Measurements on CuAlCl4 (Pna21) find a volume of 25.06 Å³/atom (293 K, diffraction). With DFT (r2SCAN), we obtain for CuAlCl4 (cuprous aluminum tetrachloride) [P-42c, No. 112] a mean atomic volume of 24.4 Å^3/atom.
When unstrained ZrO2 (phase not stated) is measured, the band gap is 5.8 eV. Calculations on polar orthorhombic zirconia (+1.6% strain applied along the [001] axis) with r2SCAN0 yield a calculated VBM–CBM gap of 6.55 eV.
With PET-OMat-S (machine-learned potential), we obtain for In4N2PSb [Cm, No. 8] a mean atomic volume of 22.9 Å^3/atom.
With DFT-PBEsol, we obtain for BiAlO3 [R3m] (+2.4% biaxial strain in the (0001) plane) a calculated VBM–CBM gap of 2.37 eV.
Calculations on a 2D sheet of Al3TeSeS with HSE06@PBE yield an E_vac − E_CBM of 3.57 eV.
Calculations on LaGeGa [I-4m2, No. 119] with DFT-PBE yield a formation energy of -0.73 eV/atom.
Calculations on Au3CuNi2Sn2 [Amm2, No. 38] (-2.4% strain applied along the [100] axis) with DFT-PBEsol yield a first-shell Sn bond distance (max.) of 2.917 Å and a mean lateral strain ε_lat of 1.259 %.
With PBE+D3(BJ), we obtain for TiPtSSe3 [P3m1] a formation energy of -0.78 eV/atom.
Calculations on NbWSe3Te [P3m1, No. 156] with DFT-PBE yield an electronic DOS in a window of about ±0.2 eV centered on the Fermi energy of 0.682 states/eV per atom.
With rSCAN, we obtain for RuCuAl4 [P4/mmm, No. 123] an electronic DOS in a window of about ±0.2 eV centered on the Fermi energy of 0.316 states/eV per atom.
Calculations on ordered GaP0.25Sb0.75 [Amm2, No. 38] with revTPSS yield a calculated VBM–CBM gap of 0.00 eV.
Calculations on In2Ga2AlP5 [C222, No. 21] with MS2 (remark: doubtful: it includes the strain energy of another functional's geometry) yield a formation energy of -0.38 eV/atom.